Computed values

r2SCAN gives selenium replacing bromine (Se$_{\mathrm{Br}}$) in CdSbS$_{2}$Br (C2/m, monoclinic) (25% Se doping) a lattice constant a of 12.96 Å, a lattice constant b of 3.941 Å, a lattice constant c of 9.874 Å, a mean distance from the doped site to its 2 nearest neighbours of 2.703 Å and a change in volume per atom of -0.226 %.

PBE predicts that niobium replacing titanium (Nb$_{\mathrm{Ti}}$) (site 2 of 2) in WTi$_{4}$C$_{5}$ (R-3m, rhombohedral) (8.33% Nb doping) has a lattice constant a of 3.072 Å, a lattice constant c of 37.81 Å, a mean distance from the doped site to its 6 nearest neighbours of 2.196 Å and a change in volume per atom of 0.704 %.

r2SCAN predicts that tellurium replacing chlorine (Te$_{\mathrm{Cl}}$) in monoclinic KO$_{3}$Cl (on 1 of 8 sublattice sites) has a lattice constant a of 4.634 Å, a lattice constant b of 5.673 Å, a lattice constant c of 6.963 Å, a mean distance from the doped site to its 3 nearest neighbours of 1.831 Å and a change in volume per atom of 2.494 %.

PBEsol predicts that carbon replacing nitrogen (C$_{\mathrm{N}}$) (site 2 of 6) in GaAlN$_{2}$ (Cm, monoclinic) (on 1 of 12 sublattice sites) has a lattice constant a of 16.49 Å, a lattice constant b of 3.135 Å, a lattice constant c of 5.120 Å, a mean distance from the doped site to its 4 nearest neighbours of 1.954 Å and a change in volume per atom of 1.116 %.

r2SCAN+D3(BJ) predicts that rhombohedral indium(II) selenide has a lattice constant a of 4.021 Å and a lattice constant c of 25.42 Å. Experiment gives it a = 4, c = 24.946 Å (γ-3R, single crystal).

PBEsol gives In substituting for Cd in CdHgTe2 (R3m) (25% In) a lattice constant a of 4.641 Å, a lattice constant c of 22.61 Å, a mean distance from the doped site to its 4 nearest neighbours of 2.871 Å and a change in volume per atom of 2.095 %.

PBEsol gives sulvanite-type Cu3TaS4 (P-43m) a lattice constant a of 5.424 Å, a density of 5.200 g/cm³, a mean distance to the nearest neighbour of 2.316 Å and a mean distance from S to its 4 nearest neighbours of 2.327 Å. In the lab, it shows a = 5.504 Å (powder).

PBEsol predicts that a (111) film of GdPt3 (about 9 Å thick) has a lattice constant a of 5.771 Å, a mean distance to the nearest neighbour of 2.827 Å and a height between the outermost atoms of 7.465 Å.

PBEsol gives Al substituting for Ge (next to 3 Ge and 1 Si) in Ge3Si2C (P3m1) (1 in 12) a lattice constant a of 3.680 Å, a lattice constant c of 9.336 Å, a mean distance from the doped site to its 4 nearest neighbours of 2.401 Å and a change in volume per atom of -0.282 %.

PBEsol gives FeCoPd (P3m1, trigonal) a lattice constant a of 2.634 Å, a lattice constant c of 6.178 Å, a density of 9.895 g/cm³, a mean distance to the nearest neighbour of 2.485 Å and a mean distance from Pd to its 12 nearest neighbours of 2.634 Å.

r2SCAN predicts that lead replacing indium (Pb$_{\mathrm{In}}$) (next to 4 As and 2 P) in In$_{3}$P$_{2}$As (I4/mmm, tetragonal) (6.67% Pb doping) has a lattice constant a of 3.947 Å, a lattice constant c of 16.74 Å, a mean distance from the doped site to its 6 nearest neighbours of 2.878 Å and a change in volume per atom of 0.911 %.

PBE predicts that magnesium replacing aluminum (Mg$_{\mathrm{Al}}$) in AlBN$_{2}$ (P3m1, trigonal) (on 1 of 9 sublattice sites) has a lattice constant a of 2.872 Å, a lattice constant c of 4.728 Å, a mean distance from the doped site to its 4 nearest neighbours of 1.944 Å and a change in volume per atom of 1.108 %.